compound & space group & case & functional & remark & result & measured \\
\hline
tetragonal CaPb₄S₅ (calcium lead sulfide) & I4/m & Al-for-Pb substitution (Al_Pb), substituted fraction x = 1/12 & r2SCAN+SOC & doubtful: it includes the strain energy of another functional's geometry & substitution energy E_sub -0.22 eV & - \\
monoclinic CsClF₂ & C2/m & neutral Cl vacancy (V_Cl), 32 atoms per supercell & PBE0 & - & theoretical widest band gap in the vicinity of the Fermi level 5.509 eV; theoretical electronic gap between occupied and empty levels 0.706 eV; total spin magnetic moment of the cell 1 μ_B; largest on-site spin moment 0.464 μ_B & - \\
trigonal intermetallic Fe₂Al(0001) surface & P3̄m1 & 12.7 Å thick film & r²SCAN & - & γ_surf 2.76 J m⁻² & - \\
tetragonal intermetallic Rh₂Pd & I4/mmm & Ni-for-Rh substitution (Ni_Rh), substituted fraction x = 1/18 & LDA & doubtful: it includes the strain energy of another functional's geometry & substitution energy E_sub 0.28 eV & - \\
monoclinic ordered In₀.₅Ga₀.₅S₀.₇₅Se₀.₂₅ & Cm & two-dimensional crystal, 2-layer-thick film & HSE06+D3 & doubtful & electron affinity (EA) 4.13 eV & - \\
monoclinic intermetallic FePd₃Pt & Cm & - & PBEsol+DMFT & - & largest persistent d-electron local moment in the paramagnet 2.981 μ_B; largest instantaneous d-electron local moment 3.095 μ_B & - \\
trigonal intermetallic Sr₆Pt₂Au(101̄0) surface & P3̄1m & 12.9 Å thick film & PBEsol & - & work function φ 2.77 eV & - \\
monoclinic CoPdAs₆ (cobalt palladium arsenide) & C2/m & - & r²SCAN & doubtful: it includes the strain energy of another functional's geometry & formation energy per atom -0.24 eV/atom & - \\
intermetallic Fe₄PtNi & - & (110)-oriented slab, ≈8-Å-thick layer with the outermost Fe substituted by Cu, indices in the ordered crystal's lattice basis & PBEsol & - & electronic density of states near the Fermi level (within about 0.2 eV) 0.751 states/eV per atom; spin polarisation of the electronic states near the Fermi level -51.81 %; largest on-site spin moment 2.739 μ_B & - \\
YAuSi & P63/mmc & - & PBEsol & - & electronic density of states near the Fermi level (within about 0.4 eV) 0.453 states/eV per atom & - \\
monoclinic Ta₂VO₆ (tantalum vanadium oxide) & Cm & - & BEEF-vdW & - & magnetic moment per atom 0.33 μB/atom & - \\
trigonal ordered Hf₁.₅Zr₀.₅N & P3̄m1 & Mo-for-Zr substitution (Mo_Zr), substituted fraction x = 1/6 & PBEsol & - & substitution energy E_sub 1.36 eV & - \\
monoclinic NaZnCdInS₄ & Cm & - & vdW-DF-cx & - & formation energy per atom -0.84 eV/atom & - \\
rhombohedral In₇Al₂₈As₁₃SSb₂₁ & R3 & - & r²SCAN & - & lattice constant a 11.35 angstrom; unit-cell edge length c 52.40 angstrom & - \\
tetragonal Sr₂RhCoSi₂ (strontium rhodium cobalt silicide) & P4̄m2 & neutral Co vacancy (V_Co), 24-atom supercell, referenced to the pure elements & r²SCAN & - & formation energy 1.86 eV & - \\
trigonal intermetallic PtAgBi₂ & P3̄m1 & - & mBEEF & - & electronic density of states near the Fermi level (within about 0.2 eV) 0.353 states/eV per atom; mean magnitude of the group velocity on the Fermi surface 7.606 10⁵ m/s & - \\
D019 Ti₃In & - & Mn-for-Ti substitution (Mn_Ti), substituted fraction x = 1/18 & r2SCAN+rVV10 & - & spin polarisation of the electronic states near the Fermi level -2.30 %; total spin magnetic moment of the cell 2.809 μ_B; largest on-site spin moment 3.859 μ_B & - \\
cubic manganese hexafluorotitanate & Fm3̄m & neutral He interstitial (Heᵢ), 32 atoms per supercell & PBEsol+DMFT & - & largest persistent d-electron local moment in the paramagnet 4.898 μ_B; largest instantaneous d-electron local moment 4.908 μ_B & - \\
rhombohedral ordered MgSe₀.₅Te₀.₅ & R3m & neutral Se vacancy (V_Se), 52-atom supercell, referenced to the pure elements & r²SCAN & - & formation energy 4.68 eV & - \\
Mg3CdZn3O7 & Cm & neutral Zn vacancy (site 2 of 3), 28-atom cell & r²SCAN & - & total spin magnetic moment of the cell 2 μ_B; largest on-site spin moment 0.473 μ_B & - \\
orthorhombic intermetallic BaSr₂Pd(001) surface & Cmcm & 10.4 Å thick film & MACE-MPA-0 (machine-learned potential) & - & γ_surf 0.25 J m⁻² & - \\
cubic beryllium oxide & F4̄3m & - & PBEsol & - & theoretical widest band gap in the vicinity of the Fermi level 6.705 eV; theoretical electronic gap between occupied and empty levels 6.705 eV & BeO (wurtzite, P63mc): band gap = 10.6 eV \\
tetragonal intermetallic CaMgYZn & P4mm & - & PBEsol & - & θD from elastic constants 276.6 K & - \\
GeAsSe & - & P-for-As substitution (P_As) in a sheet, substituted fraction x = 1/12 & r²SCAN & - & electron affinity (EA) 4.07 eV & - \\